PET-OMat-S+D3(BJ) (machine-learned potential) predicts that As$_2$Se$_3$ (C2/m) has an E$_f$ of -0.10 eV per atom. In experiments on As2Se3 (phase not stated), the formation enthalpy is -24.5 kcal/mol (298 K).

hybrid DFT (HSE06) gives ZrRuFeSn (P$\bar{4}$3m) an E$_f$ of -0.34 eV per atom.

r2SCAN+rVV10 predicts that ZrTi$_3$N$_4$ (I4/mmm) has an E$_f$ of -1.97 eV per atom.

r2SCAN+rVV10 predicts that Fe$_2$BiSbO$_8$ (Immm) (remark: not the ground state) has an E$_f$ of -1.44 eV per atom.

AM05 predicts that Co$_3$Pd$_3$HfGe$_4$ (Pm) (remark: doubtful: it includes the strain energy of another functional's geometry) has an E$_f$ of -0.44 eV per atom.

DFT (PBEsol) predicts that Ag$_3$CuIn$_3$ (P6$_3$/mmc) has an E$_f$ of 0.02 eV per atom.

optB86b-vdW predicts that NiPdGe (P$\bar{6}$2m) (remark: doubtful: it includes the strain energy of another functional's geometry) has an E$_f$ of -0.33 eV per atom.

DFT (LDA) gives Al$_3$Ga$_2$N$_3$As$_2$ (C2) (remark: doubtful: it includes the strain energy of another functional's geometry) an E$_f$ of -0.73 eV per atom.

hybrid DFT (HSE06) gives Zr4NiGa (I422) (remark: doubtful: it includes the strain energy of another functional's geometry) an E$_f$ of -0.35 eV per atom.

DFT (PBEsol) gives SnGe (P6$_3$/mmc) an E$_f$ of 0.03 eV per atom.

DFT (LDA) gives YNiAl$_3$ (Pnma) (remark: doubtful: it includes the strain energy of another functional's geometry) an E$_f$ of -0.63 eV per atom. Measurements on it find a formation enthalpy of -299 kJ/mol, or -0.6198 eV/atom (high-temperature direct synthesis calorimetry).

PET-OMat-S (machine-learned potential) predicts that PdGa$_4$Al (I4/mcm) has an E$_f$ of -0.28 eV per atom.

DFT (PBEsol) predicts that Ca$_2$PtP (Amm2) has an E$_f$ of -0.99 eV per atom.

PET-OMat-S (machine-learned potential) gives Lu$_3$NiGa$_2$In$_2$Ge (Amm2) an E$_f$ of -0.54 eV per atom.

hybrid DFT (HSE06) predicts that Sr2ZnWO6 (I4/m) has an E$_f$ of -2.50 eV per atom.

DFT (PBEsol) predicts that Ta$_3$Mo$_5$ (Im$\bar{3}$m) has an E$_f$ of -0.16 eV per atom.